First-principles data

monoclinic Li7V2O6F3 (space group C2/m) / r²SCAN+U / enthalpy of formation -2.70 eV per atom
tetragonal BiIn2Te4 (space group I4/m) / r²SCAN+rVV10 / enthalpy of formation -0.30 eV per atom
orthorhombic InS (space group Immm) / r²SCAN / enthalpy of formation -0.70 eV per atom [measured: InS (Pnnm): formation enthalpy -138.1 kJ/mol (298.15 K)]
Co5Be3GeSi (space group P4/nmm) / r²SCAN / enthalpy of formation -0.32 eV per atom
orthorhombic WRe8C (space group Pmn21) / r²SCAN / enthalpy of formation 0.01 eV per atom
CaTa3ON5 (space group Ama2) / HSE06 / enthalpy of formation -1.45 eV per atom
Sn(OH)I (space group P21/m) / rev-vdW-DF2 / enthalpy of formation -0.90 eV per atom
cubic Mg4B6O13 (space group I-43m) / r²SCAN / enthalpy of formation -2.78 eV per atom
orthorhombic Mg2ZnV2O8 (space group Cmce) / HSE06 / enthalpy of formation -2.46 eV per atom
cubic Ra2HgSn (space group Fm-3m) / r²SCAN / enthalpy of formation -0.64 eV per atom
monoclinic AgCd2InSb4 (space group Pc) / r²SCAN / enthalpy of formation -0.06 eV per atom
rhombohedral MgZnAsI (space group R-3m) / r²SCAN / enthalpy of formation -0.72 eV per atom
L12 ScAl3 (space group Pm-3m) / r²SCAN / enthalpy of formation -0.48 eV per atom [measured: formation enthalpy -174 kJ/mol, or -0.451 eV/atom (L12 ordered cubic, 300 K)]
orthorhombic Li2B (space group Immm) / r²SCAN / enthalpy of formation -0.08 eV per atom
Lu3Al5O12 garnet / PBE0 / enthalpy of formation -3.41 eV per atom
In4GaP5 (space group I-4) / HSE06 / enthalpy of formation -0.37 eV per atom
tetragonal Zn2TeSe (space group P-4m2) / r²SCAN+rVV10 / enthalpy of formation -0.66 eV per atom
GaSbO4 (space group Cmmm) / HSE06 / enthalpy of formation -1.64 eV per atom
Y2InThN2 (space group P63/mmc) / PBEsol / enthalpy of formation -1.34 eV per atom
trigonal Sr6Y2ZrN6 (space group P-31m) / r²SCAN / enthalpy of formation -1.14 eV per atom
rhombohedral Al6WO12 (space group R-3) / HSE06 / enthalpy of formation -2.89 eV per atom
wurtzite BAs (space group P63mc) / HSE06 / enthalpy of formation -0.10 eV per atom
cubic Ru2NbGe (space group Fm-3m) / PBEsol / enthalpy of formation -0.29 eV per atom
triclinic AgHgZnInSeS3 (space group P1) / HSEsol / enthalpy of formation -0.57 eV per atom
triclinic LuCuO3 (space group P-1) / r²SCAN+U+rVV10 / enthalpy of formation -2.27 eV per atom
tetragonal Sc3CoGa2Al9 (space group P4/mmm) / r²SCAN / enthalpy of formation -0.49 eV per atom
hexagonal TiBr2 (space group P63/mmc) / r²SCAN+D4 / enthalpy of formation -1.33 eV per atom [measured: TiBr2 (P-3m1): formation enthalpy -1.39 eV/atom (298 K)]
Ti3Nb3Ga2 (space group R32) / PBEsol / enthalpy of formation -0.28 eV per atom
CaLu3AlSiO9 (space group P21/c) / r²SCAN / enthalpy of formation -3.57 eV per atom
Mg2HfZr3N6 (space group P3m1) / r²SCAN / enthalpy of formation -1.59 eV per atom
CaGdTiMoO6 (space group P21) / r²SCAN+U / enthalpy of formation -3.16 eV per atom
cubic ZrO (space group Pm-3m) / r²SCAN / enthalpy of formation -2.68 eV per atom